Computed values

Formula, Space group, Case, Theory, Remark, Result, experiment
LiNbV2O8, Pmmn, -, PBE+U, -, ΔE_f -2.5 eV per atom, -
antifluorite Li₂Te, -, -, r2SCAN, -, average volume per atom 23 A^3/atom, volume = 22.93 Å³/atom (diffraction)
Rb₂PdTe₂, #71, +3% biaxial strain parallel to (001), PET-OMat-S (machine-learned potential), -, lowest optical phonon frequency at Γ (imaginary shown as negative) 40.37 cm-1, -
HfSSe, -, sheet, PBEsol, -, ionisation energy 5.7 eV, -
BaMgHfZrO₆, #47, -, r2SCAN, -, computed lowest direct band-gap energy E_dir 2.772 eV, -
NaNdO₂, #141, -, r2SCAN, not the ground state, average volume per atom 15 A^3/atom, -
Fe₂Co₃Au₃, #115, in the Fe₂Co₃Cu₃ lattice, PBE, -, average nearest-neighbor distance 2.478 angstrom; ⟨d⟩ from the Au site to its 12 NNs 2.553 angstrom, -
SnSSe, -, "freestanding sheet, +0.75% in-plane uniaxial strain perpendicular to the shortest lattice vector", WC, -, computed lowest direct band-gap energy E_dir 0.875 eV, -
NaLiHg, #187, -, SevenNet-0 (machine-learned potential), -, ΔE_f -0.2 eV per atom, -
ZnSiBi2, R3m, -, PBE, -, average volume per atom 32 A^3/atom, -
ScIn₃O₆, #164, uniaxial strain ∥ [11-20]: +1.6%, PBE, -, E(ε) − E(0) 1.194 meV atom⁻¹; applied uniaxial stress (σ > 0 for tension) 1.817 GPa, -
Ni₄Ag₃In₃, #10, -, MACE-MPA-0 (machine-learned potential), -, bulk elastic modulus 87 GPa, -
Sb₂PAsS₆, #8, -, PBE+D3(BJ), -, volumetric mass density 3.699 g cm⁻³; average nearest-neighbor distance 2.338 angstrom; lattice constant a 6.684 angstrom; lattice constant b 11.70 angstrom; unit cell dimension c 6.691 angstrom; β (conventional cell) 111.7 deg, -
Ga6N5P, Cm, -, GFN1-xTB (tight binding), -, shear modulus (VRH average) 45.44 GPa; E_Hill 115.9 GPa, -
PbB₂SiO₆, #148, -, PW91, doubtful: it includes the strain energy of another functional's geometry, ΔE_f -2.2 eV per atom, -
Nb2CoAl, F-43m, -, MACE-MPA-0 (machine-learned potential), -, lowest optical phonon frequency at Γ (imaginary shown as negative) 148.4 cm-1, -